Simulation summary

PET-OMat-S (machine-learned potential) run on Mg₃Y₆Cu₂Ni (space group Cmmm), +1% biaxial strain in the (010) plane, other dimensions held (remark: without LO-TO splitting) finished: highest-frequency Γ mode without LO–TO splitting = 223 1/cm
PET-OMat-S (machine-learned potential) run on ZrMo2C (space group P63/mmc) (remark: without LO-TO splitting) finished: highest-frequency Γ mode without LO–TO splitting = 596 1/cm
MACE-MPA-0 (machine-learned potential) run on PdPtAgGa (space group I4/mmm), -1% biaxial strain in the (001) plane (remark: without LO-TO splitting) finished: highest-frequency Γ mode without LO–TO splitting = 193 1/cm
PBEsol run on Ca2PbTe3 (space group P-3m1) (remark: without LO-TO splitting) finished: highest-frequency Γ mode without LO–TO splitting = 213 1/cm
PBEsol run on In₃Al₃As₂Sb₄ (space group P3m1), on the lattice of In3Al3P2Sb4 (remark: without LO-TO splitting) finished: highest-frequency Γ mode without LO–TO splitting = 356 1/cm
PET-OMAD-S (machine-learned potential) run on CaGeSi (space group Imma) (remark: without LO-TO splitting) finished: highest-frequency Γ mode without LO–TO splitting = 213 1/cm
HSE06 run on LaAuGa2 (space group R-3m), +1.5% biaxial strain in the (0001) plane (remark: without LO-TO splitting) finished: highest-frequency Γ mode without LO–TO splitting = 168 1/cm
PBEsol run on Mg2YSnN (space group P4/mmm) (remark: without LO-TO splitting) finished: highest-frequency Γ mode without LO–TO splitting = 404 1/cm
HSE06 run on TiRh₂Al₃ (space group P4/mmm), +0.75% biaxial strain in the (001) plane (remark: without LO-TO splitting) finished: highest-frequency Γ mode without LO–TO splitting = 404 1/cm
r²SCAN+D4 run on MgZn3F8 (space group Immm) (remark: without LO-TO splitting) finished: highest-frequency Γ mode without LO–TO splitting = 528 1/cm
HSE06 run on layered LiMoO2 (space group R-3m) (remark: without LO-TO splitting) finished: highest-frequency Γ mode without LO–TO splitting = 680 1/cm
PBEsol run on V₄C₂PS (space group P6̄m2) (remark: without LO-TO splitting) finished: highest-frequency Γ mode without LO–TO splitting = 674 1/cm
PBEsol run on Ni3PdAg (space group C2/c) (remark: without LO-TO splitting) finished: highest-frequency Γ mode without LO–TO splitting = 277 1/cm
PBEsol run on Cs₄Sn₃PbSb₄ (space group P3m1) (remark: without LO-TO splitting) finished: highest-frequency Γ mode without LO–TO splitting = 158 1/cm
PBEsol run on Ti₆ZnSb₂ (space group P6̄2m) (remark: without LO-TO splitting) finished: highest-frequency Γ mode without LO–TO splitting = 306 1/cm
PBEsol run on Ir₃Ga (space group I4/mcm) (remark: without LO-TO splitting) finished: highest-frequency Γ mode without LO–TO splitting = 279 1/cm
rVV10 run on Zr2HfS2Se4 (space group P3m1) (remark: without LO-TO splitting) finished: highest-frequency Γ mode without LO–TO splitting = 304 1/cm
HSE06 run on VNbMo₄ (space group P3̄m1) (remark: without LO-TO splitting) finished: highest-frequency Γ mode without LO–TO splitting = 306 1/cm
r2SCAN run on Cd₃ZnSeTe₃ (space group R3m), -2.25% biaxial strain in the (10-10) plane, other dimensions held (remark: without LO-TO splitting) finished: highest-frequency Γ mode without LO–TO splitting = 224 1/cm
MACE-MPA-0 (machine-learned potential) run on CaIn₃ (space group Pm3̄m) (remark: without LO-TO splitting) finished: highest-frequency Γ mode without LO–TO splitting = 159 1/cm
PET-MAD-S 1.6+D3(BJ) (machine-learned potential) run on KLi2F3 (space group Immm) (remark: without LO-TO splitting) finished: highest-frequency Γ mode without LO–TO splitting = 506 1/cm
PBEsol run on Ti₄ZnInO₂ (space group P6̄m2), +2.4% biaxial strain in the (10-10) plane, other dimensions held (remark: without LO-TO splitting) finished: highest-frequency Γ mode without LO–TO splitting = 476 1/cm
SevenNet-l3i5 (machine-learned potential) run on MoFe₂InN (space group P4/mmm) (remark: without LO-TO splitting) finished: highest-frequency Γ mode without LO–TO splitting = 415 1/cm
PET-OMat-S (machine-learned potential) run on Ca₂TiGeO₆ (space group Fm3̄m) (remark: without LO-TO splitting) finished: highest-frequency Γ mode without LO–TO splitting = 848 1/cm
vdW-DF3-opt1 run on PbWO₃ (space group Pm3̄m) (remark: without LO-TO splitting) finished: highest-frequency Γ mode without LO–TO splitting = 574 1/cm
EAM (force field) run on W2CuPd3 (space group Pmm2), on the lattice of W2PtPd3 (remark: without LO-TO splitting) finished: highest-frequency Γ mode without LO–TO splitting = 176 1/cm
vdW-DF3-opt2 run on CsYCdI6 (space group P312) (remark: doubtful: it relaxed to a cell whose proportions differ from the given one's by over 8%; without LO-TO splitting) finished: highest-frequency Γ mode without LO–TO splitting = 169 1/cm
MACE-MPA-0 (machine-learned potential) run on CuAsS (space group P3̄m1), -0.8% biaxial strain in the (10-10) plane (remark: without LO-TO splitting) finished: highest-frequency Γ mode without LO–TO splitting = 307 1/cm
r2SCAN run on In₂AlGaAs₂Sb₂ (space group Pm), +1.5% biaxial strain in the (001) plane (remark: without LO-TO splitting) finished: highest-frequency Γ mode without LO–TO splitting = 324 1/cm
rigid-ion Morse (force field) run on NiO (space group P3m1) (remark: without LO-TO splitting) finished: highest-frequency Γ mode without LO–TO splitting = 664 1/cm [experiment: NiO (R-3m): highest zone-centre phonon = 398.6 cm⁻¹ (295 K, infrared reflectivity)]
PBEsol run on Hf₃Cu (space group P4/mmm), on the lattice of Hf3Pd (remark: without LO-TO splitting) finished: highest-frequency Γ mode without LO–TO splitting = 154 1/cm
r2SCAN run on ZnS (space group I4/m) (remark: without LO-TO splitting) finished: highest-frequency Γ mode without LO–TO splitting = 387 1/cm [experiment: ZnS (F-43m): highest zone-centre phonon = 277.5 cm⁻¹ (16 K, Raman scattering)]